Simulation summary

SiTe (R3m) | hybrid DFT (HSE06) | computed smallest direct band-gap energy Eg,dir 0.34 eV | computed E_gap with SO coupling 0.11 eV [expt.: SiTe (amorphous): optical gap 1.24 eV (mobility edge to mobility edge transition, pump-probe reflectivity)]
Ag2ZnGeTe4 (I-42m) | DFT (r2SCAN) | G-modulus 16 GPa | tensile modulus 43 GPa
rock-salt CaO (Fm-3m) | r²SCAN0 | computed bandgap 6.43 eV [expt.: band gap 6.9 eV (direct, optical)]
Hf7As4 (C2/m), interstitial Co | DFT (r2SCAN) | interstitial cobalt binding energy -0.23 eV | relaxation volume of one Co interstitial 8.5 Å³ | change in total magnetic moment of the cell on adding one Co atom -2.46 μ_B
SrAu2 (Imma) | DFT (r2SCAN) | G-modulus 20 GPa | tensile modulus 55 GPa
antiperovskite Sr3PbO (Pm-3m) | DFT (r2SCAN) | density 5.85 g/cc | formation energy ΔEcp relative to the most competing phases -46 meV/atom | atomisation energy per atom 3.88 eV per atom
Ni2BiTe (P-6m2) | r²SCAN+rVV10 | G-modulus 44 GPa | tensile modulus 116 GPa
trigonal GeSb2Te4 | r²SCAN+D4 | sliding energy barrier 1.99 meV/Å^2 | sliding energy barrier (higher value if there are two interlayer gaps) 1.99 meV/Å^2
BeHgGe2As4 (I-4) | the study of doping limits (r²SCAN, against HSE06's band edges) | n-type pinning energy below the CBM 0.091 eV | VBM-referenced Fermi energy at the hole-doping limit -0.01 eV
ZnIn2GeN4 (Pc), (010) face | r²SCAN+rVV10 | VBM depth below vacuum 5.31 eV
Na2ZnCl4 (Pnma) | G0W0 with spin-orbit coupling | computed bandgap 7.97 eV
La3Pt4Zn7 (Immm) | DFT (r2SCAN) | volume 19.2 Å³/atom
Ca2Rh3Zn (R-3m) | DFT (r2SCAN) | density 7.13 g/cc | formation energy ΔEcp relative to the most competing phases -23 meV/atom | atomisation energy per atom 4.16 eV per atom | DOS at the Fermi level 0.55 per eV per atom
ordered Ga0.8Al0.2N (I-4m2) | hybrid DFT (HSE06) | computed smallest direct band-gap energy Eg,dir 3.41 eV [expt.: Ga0.8Al0.2N (alloy, P63mc): band gap 3.81 eV (film, photoluminescence peak)]
La3MgBi5 (P63/mcm), (10-10) face | DFT-PBEsol | surface energy σ 0.55 J/m²
Co4GaGe3 (R3), (11-20) face | DFT (r2SCAN) | r²SCAN adsorption energy of O 0.238 eV
CeCuAl (P-62m) | DFT (r2SCAN) | maximum magnetic moment on an individual atom 0.91 μ_B | Js 0.20 T | absolute spin polarisation at the Fermi level 62 % | FM stabilisation energy against the most favourable competing order 5 meV per magnetic atom
ordered Sc0.5Ga0.5N (Pmc21) | DFT (r2SCAN) | bulk elastic modulus 161 GPa
CaCeReH6 (F-43m) | hybrid DFT (HSE06) | computed bandgap 2.64 eV
ordered HgTe0.8Se0.2 (R3m) | r²SCAN+rVV10 | volume 33.6 Å³/atom
NaUF6 (Fm-3m) | r²SCAN+rVV10 | volume 20.2 Å³/atom
Li3Ni4SbO8 (P-1) | r²SCAN+U | heat of formation -1.65 eV per atom
FeCo (Fd-3m), dilute Ga impurity | DFT (r2SCAN) | Ga solution enthalpy -0.33 eV | E_sol(Ga) at the solubility limit 0.38 eV | V(cell with one Ga solute) − V(pristine cell) 1.9 Å³
NaTaWO6 (Imma) | r²SCAN+rVV10 | volume 15.3 Å³/atom
double perovskite Ba2HoTaO6 | DFT (r2SCAN) | density 7.93 g/cc | formation energy ΔEcp relative to the most competing phases -89 meV/atom
Sc2InSe (P63/mmc) | r²SCAN+rVV10 | area fraction of {0001} facets in the Wulff shape 3.4 %
ScSe2S (Cmcm) | r²SCAN+D4 | bulk elastic modulus 60 GPa
Zn4Ti5SiO16 (Cm) | r²SCANh | total magnetic moment per atom 0.00 μ_B/atom
Sr7MgZr8(BO3)16 (R-3), no spin | r²SCAN0 | volume 11.8 Å³/atom
Nb4V2Si5 (Ibam) | DFT (r2SCAN) | volume 14.6 Å³/atom
CaMnTeO6 (P312) | hybrid DFT (HSE06) | heat of formation -1.82 eV per atom
LaHfSbO6 (P312) | hybrid DFT (HSE06) | computed smallest direct band-gap energy Eg,dir 5.25 eV